First-principles data

| compound | symmetry | case | functional | calculated minimum direct band gap [eV] | experimental value |
|---|---|---|---|---|---|
| TiGeO4 | Cmmm | +1.5% uniaxial strain along [001], other dimensions held | BLYP | 0.859 | - |
| ZrAuIn | F-43m | - | TPSSh | 0.826 | - |
| ordered CsMgAs₀.₅Sb₀.₅ | P4mm, tetragonal | - | HSE06 | 1.616 | - |
| PdNaCsH₂ | I4mm, tetragonal | under biaxial strain of +1.5% in the (001) plane, other dimensions fixed | LDA | 0.882 | - |
| LaGe₂NbO₈ | I-4m2, tetragonal | - | HSE06 | 4.093 | - |
| CaBr₃ | P-1, triclinic | with the lattice vectors of SrBr₃ | evGW0@PBEsol | 4.042 | - |
| ordered Cd₀.₂Zn₀.₈S₀.₈Se₀.₂ | Imm2, orthorhombic | - | HISS+SOC | 3.070 | - |
| MgSnSe2 | P-3m1 | - | HSE06 | 0.851 | - |
| K₂RbOCl | P4/mbm, tetragonal | - | HSE06 | 2.198 | - |
| Zn₄CaSeTe₄ | Imm2, orthorhombic | - | DD-RSH-CAM | 2.422 | - |
| zinc-blende MgSe | F-43m, cubic | under biaxial strain of +2.4% in the (111) plane, other dimensions fixed | DD-r²SCANH | 4.258 | unstrained MgSe (zincblende, F-43m): band gap 4.0 eV |
| GaInZnSe₃Te | P1, triclinic | - | HSE12 | 2.221 | - |
| BaLi₂O₂ | P-3m1, trigonal | - | rSCAN | 3.792 | - |
| BaSe2 | I4/mcm | on the lattice of CaSe2 | TASK | 2.238 | - |
| half-Heusler RuTaSb | - | +3.6% uniaxial strain parallel to [001] | TASK | 2.249 | - |
| Li₃Cl₂At | Imm2, orthorhombic | -1.2% (001) biaxial strain | PBEsol | 3.144 | - |
| CaSr₂Se₃ | P-3m1, trigonal | with the lattice vectors of Sr₂CaS₃ | DD-RSH-CAM | 3.991 | - |
| IrSbP | P21/c | -3% biaxial strain in the (001) plane | HSE06 | 1.504 | - |
| 3C-AlN | - | under +3.38% shear between [110] and [001] | r2SCAN | 4.723 | AlN (F-43m): smallest direct gap 5.93 eV (film, spectroscopic ellipsometry) |
| NaAgF2 | P21/m | +2% uniaxial strain along [100], other dimensions held | HSE06 | 3.212 | - |
| ordered Mg₀.₂Cd₀.₄Zn₀.₄O | Imm2, orthorhombic | - | PBEsol | 0.351 | - |
| Ga₇P₂As₅ | R3m, rhombohedral | - | PBEsol | 0.712 | - |
| LaMgNO | Pmc2₁, orthorhombic | - | LDA | 1.058 | - |
| Nb₂Mg₂O₇ | C2/m, monoclinic | - | r²SCAN+rVV10 | 4.005 | - |